According to r2SCAN+D4, lithium gallium selenide (I-42d) (remark: without LO-TO splitting) has a top zone-centre optical mode of 351 1/cm.

Measurements on unstrained ZnSe (zinc blende, F-43m) find a highest zone-centre phonon of 205 cm⁻¹ (powder, 300 K, Raman scattering). According to DFT-PBEsol, ZnSe (R3m) (+2% biaxial strain in the (0001) plane) (remark: without LO-TO splitting) has a top zone-centre optical mode of 230 1/cm.

According to DFT-PBEsol, CuZnScSe3 (Cm) (remark: without LO-TO splitting) has a top zone-centre optical mode of 290 1/cm.

According to optB88-vdW, CaPbCl4 (P4/mmm) (remark: without LO-TO splitting) has a top zone-centre optical mode of 216 1/cm.

According to DFT-PBEsol, InGa5Sb6 (P3m1) (remark: without LO-TO splitting) has a top zone-centre optical mode of 215 1/cm.

At the DFT-PBEsol level, Y2Ni2Te (P-6m2) ((0001) plane strained biaxially by +1%) (remark: without LO-TO splitting) shows a top zone-centre optical mode of 245 1/cm.

At the DFT-PBEsol level, trigonal AgC2N3 (P3121) (remark: without LO-TO splitting) shows a top zone-centre optical mode of 2376 1/cm.

At the HISS level, Mg2AgZn2Hg (C2/m) ((001) plane strained biaxially by +2.25%) (remark: without LO-TO splitting) shows a top zone-centre optical mode of 233 1/cm.

At the DFT (r2SCAN) level, KNO2 (Imm2) (remark: without LO-TO splitting) shows a top zone-centre optical mode of 1355 1/cm.

At the DFT-PBEsol level, Rh3NiGa2 (P2/m) (with the lattice vectors of Rh3PtGa2) (remark: without LO-TO splitting) shows a top zone-centre optical mode of 226 1/cm.

According to hybrid DFT (HSE06), SrIrZn2 (R3m) ((0001) plane strained biaxially by -1.5%) (remark: without LO-TO splitting) has a top zone-centre optical mode of 240 1/cm.

According to r2SCAN+rVV10, Ta2WSnSe8 (P3m1) (remark: without LO-TO splitting) has a top zone-centre optical mode of 285 1/cm.